HSE06@PBE run on ordered InP0.5As0.5 (F-43m), -2.4% biaxial strain in the (001) plane, other dimensions held finished: computed band gap = 1.05 eV
PBE run on TaVCN (Cm) finished: computed band gap = 0.00 eV
GW (G0W0 from PBE) run on ordered Ba0.5Sr0.5O (R-3m) finished: computed band gap = 4.02 eV
HSE06@PBE run on ferroelectric LiNbO3, -0.5% biaxial strain in the (10-10) plane finished: computed band gap = 5.45 eV; vs measured: unstrained LiNbO3 (trigonal, R3c): band gap 4.2 eV (single crystal)
PBEsol run on GeZrN2 (R-3m) finished: computed band gap = 0.00 eV
LDA run on ordered Hf0.25Zr0.5Ti0.25Si2 (Cm) finished: computed band gap = 0.00 eV
HSE06 run on AsMnSe3 (C2/m) finished: computed band gap = 0.00 eV
BLYP run on NiO (R-3m), +2% biaxial strain in the (0001) plane finished: computed band gap = 0.96 eV; vs measured: unstrained NiO (R-3m): band gap 4.0 eV (powder, O K-edge x-ray emission and absorption)
LDA run on Fe2Pt3Ni3 (Cmmm), at 20 GPa finished: computed band gap = 0.00 eV
SCAN run on Ti3TaSi4 (Pmmm) finished: computed band gap = 0.00 eV
HSE06 run on zinc-blende InP finished: computed band gap = 1.22 eV; vs measured: band gap 1.35 eV (sphalerite, at Γ)
PBE0@PBE run on cassiterite (SnO2) finished: computed band gap = 3.44 eV; vs measured: band gap 3.5 eV (approximate)